Simulation summary

K3LuV2O8 [P-3m1] | DFT (r2SCAN) | density 3.89 g/cc | energy above the convex hull of competing phases -37 meV atom⁻¹ | cohesive energy (E_coh) 5.58 eV/atom
NaReO3 [Fd-3m] | DFT (r2SCAN) | maximum on-site magnetic moment 0.95 μ_B | saturation magnetisation μ_0M_s 0.35 T | abs((N_↑ − N_↓)/(N_↑ + N_↓)) at E_F 100 % | energy of the lowest non-ferromagnetic order relative to the ferromagnetic state 33 meV per magnetic atom
ScAu2 [I4/mmm] | DFT-PBE | formation energy -0.83 eV/atom [experiment: formation enthalpy -0.8644 eV/atom (high-temperature direct synthesis calorimetry)]
RbFeSi2O6 [P1] | r2SCAN+U | maximum on-site magnetic moment 3.73 μ_B | saturation magnetisation μ_0M_s 0.00 T | energy of the lowest non-ferromagnetic order relative to the ferromagnetic state -126.4 meV per magnetic atom
VReRuP [I-4] | DFT (r2SCAN) | shear elastic modulus 77 GPa | modulus of elasticity 212 GPa
PbI2 [I4/mmm] | DFT-PBE | density 5.87 g/cc | energy above the convex hull of competing phases 166 meV atom⁻¹ | cohesive energy (E_coh) 2.36 eV/atom [experiment: PbI2 (2H, P-3m1): density 6.16 g/cm³; PbI2 (P-3m1): cohesive energy 1.97 eV per atom]
ZrCoGa5 [P4/mmm] | DFT (r2SCAN) | formation energy -0.41 eV/atom
LaAlI [P-3m1] | r2SCAN+rVV10 | average volume per atom 33.5 A^3/atom